Calculations on ε-FeSi (under biaxial strain of +1% in the (111) plane) with PBEsol (remark: without LO-TO splitting) yield a maximum zone-center phonon frequency (no LO-TO splitting) of 477 cm^-1. Experiment gives unstrained FeSi (cubic, P213) a highest zone-centre phonon of 466 cm⁻¹ (single crystal, 20 K, infrared reflectivity with Kramers-Kronig analysis).
With PBEsol, we obtain for a sheet of Mg2SnBr6 an IP of 6.25 eV.
With BLYP, we obtain for B3 OZn an energy relative to the P42/mnm phase of -11.26 meV per atom.
Calculations on trigonal CoCu (space group P3m1) (under biaxial strain of +0.75% in the (0001) plane) with PBE yield a lattice parameter along the a axis of 2.529 Å, a unit-cell edge length c of 12.50 Å, a D_calc of 8.809 g/cm3, an avg. NN distance rNN of 2.493 Å, a minimum first-shell distance around Co of 2.421 Å and a longest center-to-vertex distance in the Co coordination polyhedron of 2.580 Å.
Calculations on monoclinic ordered W₀.₅Mo₀.₅Te₂ (space group P2₁/m) (under biaxial strain of +0.8% in the (001) plane) with r2SCAN yield an electronic density of states near the Fermi level (within about 0.4 eV) of 0.294 states/eV per atom.
Calculations on orthorhombic B₆InP₇ (space group Fmm2) with PBE+D3 yield an electronic density of states near the Fermi level (within about 0.4 eV) of 0.055 states/eV per atom.
With optB88-vdW, we obtain for trigonal C₅Pb₂Si₃ (space group P3m1) a calculated energy gap of 0.86 eV.
With PET-MAD-S 1.6 (machine-learned potential), we obtain for orthorhombic As₂CdGe (space group Aem2) (under biaxial strain of -0.8% in the (100) plane) a V/N of 25.2 Å³/atom.
With PET-OMat-S (machine-learned potential), we obtain for YGa2Al3N6 (space group Cm) (remark: without LO-TO splitting) a maximum zone-center phonon frequency (no LO-TO splitting) of 774 cm^-1.
With r2SCAN, we obtain for monoclinic CoPt₂RuSi₄ (space group Pm) (under an applied pressure of 6 GPa) a V/N of 13.4 Å³/atom.
With PW91, we obtain for tetragonal Cd₂Te₃Zn (space group I4̄m2) a V/N of 34.2 Å³/atom.
With PBEsol, we obtain for cubic Co₂NiSe₄ (space group Fd3̄m) (constrained to the NiCo₂S₄ lattice) an electronic density of states near the Fermi level (within about 0.4 eV) of 0.324 states/eV per atom.
With PET-OMat-S (machine-learned potential), we obtain for MgGa2GeN4 (space group I-4) (+1.5% biaxial strain in the (001) plane) a V/N of 12.1 Å³/atom.
Calculations on trigonal AlGa₂P₃ (space group P3m1) with r2SCAN yield a V/N of 20.6 Å³/atom.
Calculations on cubic AsK₂O₆Ta (space group Fm3̄m) with r2SCAN yield a calculated minimum direct band gap of 2.477 eV.
Calculations on orthorhombic ordered Ca₀.₅Ba₀.₅HfO₃ (space group Amm2) with HSE06@PBE yield a calculated minimum direct band gap of 5.707 eV.
With PBE+U, we obtain for monoclinic Ag₂Mn₂O₁₉Ti₇ (space group C2/m) a V/N of 12.0 Å³/atom.
Calculations on tetragonal BaHI (space group P4/nmm) with LDA yield an effective mass of electrons of 0.45 mₑ.
Calculations on B2 AlRu (space group Pm3̄m) (under an applied pressure of 12 GPa) with PBE (remark: without LO-TO splitting) yield a maximum zone-center phonon frequency (no LO-TO splitting) of 342 cm^-1.
With PET-OMat-S+D3(BJ) (machine-learned potential), we obtain for tetragonal ordered Sc₀.₂₅In₀.₂₅Al₀.₅N (space group P4/mmm) a C44 of 171.1 GPa, a νH of 0.215, a polycrystalline longitudinal sound velocity of 8.651 km s⁻¹, a speed of sound (shear waves, polycrystal) of 5.215 km s⁻¹ and a Debye temperature from elastic constants of 787.7 K.
With PBE, we obtain for orthorhombic O₅VW (space group Pmma) a V/N of 11.3 Å³/atom.
Calculations on monoclinic Ge₂N₄Si (space group Pm) (+2% uniaxial deformation along [010]) with HSE06 yield a calculated minimum direct band gap of 4.680 eV.
Calculations on trigonal Al₂As₂GaP (space group P3m1) with HSE06 yield a calculated minimum direct band gap of 2.068 eV.
With RPBE, we obtain for trigonal LuO₃Y (space group P3̄m1) (constrained to the LaLuO₃ lattice) (remark: doubtful) a direction-averaged hole mass mh (harmonic mean) of 1.112 mₑ.